First-principles data

Calculations on PbVO3Cl (Pnma) (at 300 K) with r²SCAN+rVV10 yield a median speed (heat carriers along the worst direction) of 1.6 km/s and a median lifetime (heat carriers along the worst direction) of 12 ps. Calculations on ReTeS (F-43m) with DFT-r2SCAN yield a mean on site force constant (Re) of 429 N/m, a mean on site force constant (Te) of 142 N/m and a mean on site force constant (S) of 227 N/m. Calculations on electrons in magnesium tin germanide Mg4SnGe (R-3m) with HSE06 + SOC yield a Seebeck coefficient at 300 K (doping 1e+18 per cm³) of -260 μV/K, a Seebeck coefficient at 300 K (doping 1e+19 per cm³) of -244 μV/K, a Seebeck coefficient at 300 K (doping 1e+20 per cm³) of -106 μV/K and a Seebeck coefficient at 300 K (doping 1e+21 per cm³) of -42 μV/K. Calculations on the nickel tin fluoride NiSnF6 (R-3) with r²SCAN+U yield a mean linear thermal expansion at 300 K of 23.0 ppm/K, a mean Gruneisen parameter at 300 K of 0.62, a thermal pressure at 300 K of 1.6 MPa/K, a zero point swelling of 1.31 % of volume, a volume at 300 K of 13.28 Å³/atom and a density at 300 K of 4.55 g/cm³. In experiments on NiSnF6 (R-3), the volume is 13.18 Å³/atom (diffraction).